Ti$_{4}$Ru [I4/m, no. 87], lattice fixed to that of Zr$_{4}$Ru by HSE06 => calculated E$_{gap}$ 0.00 eV
BaSr$_{3}$Cd$_{2}$Sb$_{4}$ [Cm, no. 8] by PBEsol => volume 33.9 Å³ per atom
Ag$_{4}$Pb$_{2}$S$_{2}$Te$_{3}$Se [P1, no. 1] by PET-OMat-S (machine-learned potential) => lowest optical-branch frequency at the BZ center (negative for an imaginary mode) 21.25 cm-1
InGaS$_{2}$ [Ima2, no. 46] by r²SCAN => density 4.287 g/cm³, lattice parameter along the a axis 6.887 Å, b lattice parameter 9.156 Å, length of lattice vector c 6.110 Å
Ca2AuSb [Fm-3m] by PBEsol => polycrystalline Poisson's ratio ν (Hill average) 0.252, longitudinal wave velocity of the polycrystalline aggregate 3.743 km/s, S-wave velocity of the polycrystalline material 2.156 km/s, Debye temperature from elastic wave velocities 242.7 K
SnSi$_{4}$ [C2/m, no. 12] by PET-OMat-S (machine-learned potential) => κ$_{l}$,avg (300 K) 33.63 W/(m K), lattice thermal conductivity (κ$_{xx}$ + κ$_{yy}$ + κ$_{zz}$)/3 at room temperature with one isotope per element 36.23 W/(m K)
CdZn$_{4}$Se$_{5}$ [R3m, no. 160], biaxially strained by -1.5% in the (0001) plane by PBEsol => volume 23.0 Å³ per atom
PdNiSi [P4/nmm] by PBEsol => B$_{0}$ 208 GPa
Ti$_{2}$Se [P6$_{3}$/mmc, no. 194], biaxially strained by -3.6% in the (0001) plane by PBEsol => lowest optical-branch frequency at the BZ center (negative for an imaginary mode) 96.10 cm-1
CaGeIn$_{4}$O$_{8}$ [R3m, no. 160] by PBEsol => lowest optical-branch frequency at the BZ center (negative for an imaginary mode) 88.80 cm-1
CaPbF$_{6}$ [Fm$\bar{3}$m, no. 225] by PBEsol => volume 19.9 Å³ per atom
hcp Mg by SCAN+rVV10 => mean density of states in a window of roughly ±0.4 eV centred on E$_{F}$ 0.350 states/eV per atom
cubic CaSiO3 perovskite [Pm-3m] by r2SCAN50 => calculated lowest direct bandgap 11.39 eV
LuOsSi$_{3}$ [I4mm, no. 107] by optB86b-vdW => ΔH$_{f}$ -0.50 eV atom⁻¹
ZnO, biaxially strained by -2% in the (10$\bar{1}$0) plane by PBEsol (remark: without LO-TO splitting) => ω$_{max}$(Γ) 537 cm-1; vs measured: unstrained ZnO (P63mc): highest zone-centre phonon 551.7 cm⁻¹ (single crystal, 10 K, inelastic neutron scattering)
Rb$_{2}$HfCl$_{2}$I$_{4}$ [C2/m, no. 12] by HSE06 => volume 40.4 Å³ per atom
Ag5F4Br [I4/m] by r2SCAN+D3(BJ) => volume 16.1 Å³ per atom
Mg$_{3}$BeP$_{2}$O [P4/mmm, no. 123] by HSE06 => CBM effective mass 0.38 mₑ
YLaAl$_{2}$O$_{6}$ [R$\bar{3}$, no. 148] by PBEsol => ΔH$_{f}$ -3.20 eV atom⁻¹
chalcopyrite CuTlTe$_{2}$, biaxially strained by -1% in the (001) plane by HSE06 => elastic strain energy 1.084 meV atom⁻¹, mean biaxial stress (tension positive) -0.556 GPa
IrClBr3 [Cc] by rVV10 (remark: doubtful; without LO-TO splitting) => ω$_{max}$(Γ) 318 cm-1
Ti$_{4}$O$_{2}$PSe [P$\bar{6}$m2, no. 187] by PBEsol (remark: without LO-TO splitting) => ω$_{max}$(Γ) 459 cm-1
CdZn3Se2Te2 [Cm], +2.4% biaxial strain in the (001) plane by Stillinger-Weber (force field) (remark: without LO-TO splitting) => ω$_{max}$(Γ) 298 cm-1
r-BN by HSE06 => calculated E$_{gap}$ 5.39 eV; vs measured: optical gap 5.95 eV (3-layer polytype, 8 K, micro-photoluminescence)